Simulation summary

crystal & symmetry & case & theory & remark & volume [Å3/atom] & observed \\
\hline
zinc-blende CdSe & F-43m & - & Stillinger-Weber (force field) & - & 27.7 & CdSe (P63mc): volume 28.05 Å³/atom (diffraction) \\
lead hafnium ruthenium oxide (Pb2HfRuO6) & I4/m & - & CHGNet 0.3.0 (machine-learned potential) & - & 13.4 & - \\
trigonal WReSe$_{2}$Te$_{2}$ & #156 & - & rVV10 & - & 24.0 & - \\
monoclinic CuSnZn$_{2}$O$_{4}$ & #12 & +1.5% biaxial strain in the (001) plane & PET-OMat-S (machine-learned potential) & - & 13.6 & - \\
anatase-type SnO$_{2}$ & - & - & PBE & - & 14.8 & SnO2 (P42/mnm): volume 11.91 Å³/atom (diffraction) \\
Sr2CaWO6 & Fm-3m & - & PBEsol & - & 13.9 & Sr2CaWO6 (P21/c): volume 13.84 Å³/atom (293 K, diffraction) \\
zinc-blende ZnS & - & - & Stillinger-Weber (force field) & - & 19.8 & volume 19.09 Å³/atom (diffraction) \\
orthorhombic Hf$_{3}$ZrO$_{8}$ & #38 & +0.5% uniaxial strain along [001] & PET-OMAD-S (machine-learned potential) & - & 11.0 & - \\
rhombohedral Sn$_{2}$STe & #166 & - & PBEsol & - & 27.1 & - \\
orthorhombic AuIn & #65 & - & CHGNet 0.3.0 (machine-learned potential) & doubtful: it relaxed to a cell whose proportions differ from the given one's by over 8% & 23.1 & - \\
monoclinic CuGaSSe & #9 & -1.2% biaxial strain in the (100) plane & AM05+U & - & 19.7 & - \\
orthorhombic Nb$_{2}$W$_{3}$ & #69 & -3% biaxial strain in the (001) plane & PET-MAD-S 1.6 (machine-learned potential) & - & 16.1 & - \\
orthorhombic W$_{3}$VS$_{8}$ & #25 & -0.8% uniaxial strain along [100] & PBE+D3(BJ) & - & 17.0 & - \\
monoclinic Li$_{2}$TaNbO$_{6}$ & #15 & - & PBE & - & 12.5 & - \\
hexagonal Zr$_{6}$MnTe$_{2}$ & #189 & +3% biaxial strain in the (10-10) plane & PET-OMat-S (machine-learned potential) & - & 22.0 & - \\
trigonal Zn$_{2}$PCl & #156 & - & PBEsol+D3(BJ) & - & 20.6 & - \\
monoclinic Mg$_{4}$SeTe$_{3}$ & #8 & - & PBE & - & 32.4 & - \\
tetragonal SbGa$_{2}$AlN$_{4}$ & #111 & - & PBEsol & - & 12.8 & - \\
fluorite-type CoSi$_{2}$ & - & at 6 GPa & rSCAN & - & 12.2 & CoSi2 (Fm-3m) at ambient pressure: volume 12.87 Å³/atom (diffraction) \\
orthorhombic Ta$_{2}$WGe$_{6}$ & #21 & -3% uniaxial strain along [100] & MACE-MPA-0 (machine-learned potential) & - & 15.6 & - \\
Sr2MnTeO6 & C2/m & - & PBEsol & - & 12.8 & - \\
hexagonal CdO & #186 & - & MACE-MPA-0 (machine-learned potential) & - & 17.1 & CdO (Fm-3m): volume 12.95 Å³/atom (diffraction) \\
cubic InAlO$_{3}$ & #221 & at 4 GPa & LDA & - & 9.5 & - \\
HfSi5N8 & I-4 & - & GFN1-xTB (tight binding) & - & 11.0 & - \\
orthorhombic Sc$_{4}$InN$_{5}$ & #71 & -1.2% uniaxial strain along [001] & PET-MAD-S 1.6 (machine-learned potential) & - & 11.5 & - \\
tetragonal Ir$_{2}$Pd$_{2}$AlAs & #99 & - & PBE & - & 16.0 & - \\
rhombohedral BaTiO$_{3}$ & - & - & PBEsol & - & 12.9 & volume 12.84 Å³/atom (diffraction) \\
trigonal HfTi$_{2}$Mo$_{3}$N$_{6}$ & #156 & -1.6% biaxial strain in the (0001) plane & PET-OMAD-S (machine-learned potential) & - & 9.8 & - \\
trigonal ZrNb$_{2}$C$_{3}$ & #164 & - & SevenNet-0 (machine-learned potential) & - & 12.0 & - \\
Ga6Se7 & P21/m & at 2 GPa & LDA & - & 20.0 & - \\
cubic InSn & #221 & - & PBEsol & - & 25.9 & - \\
rhombohedral SnSiC$_{2}$ & #160 & - & PBEsol & - & 13.1 & - \\